At the HSE level, tetragonal Hf2N4NbTi in #119 shows a calculated E_gap of 0.00 eV. According to GGA-PBEsol, the (101) surface of MnCo5Ga4 in P4/mmm (11.1 Å film) has a surface energy of 2.61 J/m2. At the GGA-PBEsol level, VFePt2 in P4/mmm (remark: doubtful) shows a density of states within about 0.4 eV of the Fermi energy of 0.814 states/eV per atom, a spin polarization ratio near the Fermi energy of -74.40 % and a largest single-site spin moment (m_max) of 2.359 Bohr magnetons. At the HSE level, the (10-10) face of hexagonal Cd3S2Se in #186 (t_film = 10.9 Å) shows an average nearest-neighbor distance ⟨dNN⟩ of 2.523 Å, a slab thickness d between the centres of the outermost atoms of 9.278 Å and a shortest interatomic contact of 2.416 Å. According to LDA, the (11-20) surface of MgCdZn2Te4 in P3m1 (6.6 Å film) has an E_vac − E_VBM of 5.71 eV. According to HISS, the (10-10) face of hexagonal Al3RhSc3Sn2 in #189 (t_film = 18.0 Å) has a density of states within about 0.2 eV of the Fermi energy of 0.251 states/eV per atom. At the GGA-PBEsol level, tetragonal AsCaK in #129 shows an average electron effective mass of 0.24 mₑ. According to r²SCAN, monoclinic AlCl5Y4 in #12 has a length of lattice vector a of 17.82 Å, a b-axis lattice constant of 3.841 Å, a lattice parameter c of 8.314 Å, a crystallographic density Dx of 3.358 g cm⁻³, an average nearest-neighbor distance ⟨dNN⟩ of 2.771 Å and a cell angle beta (conventional cell) of 103.2 degrees. According to HSE, a neutral C vacancy (site 6 of 7) in Si5C7 in Pm (24-atom cell) has a calculated max. energy gap near EF of 0.413 eV and a calculated electronic gap between occupied and empty levels of 0.413 eV. In the lab, CCdFO3Rb (P-6c2) shows a band gap of 5.35 eV (optical absorption edge). According to HSE, hexagonal CCdFO3Rb in #188 has a calculated max. energy gap near EF of 4.972 eV and a calculated electronic gap between occupied and empty levels of 4.972 eV. At the PET-OMat-S (machine-learned potential) level, tetragonal Ag2GeMgS4 in #82 shows an E_form of -0.55 eV per atom. At the HSE level, the (11-20) face of rhombohedral ordered In0.2Ga0.8P in #160 (t_film = 3.9 Å) shows an average nearest-neighbor distance ⟨dNN⟩ of 2.310 Å, a slab thickness d between the centres of the outermost atoms of 2.722 Å and a shortest interatomic contact of 2.284 Å.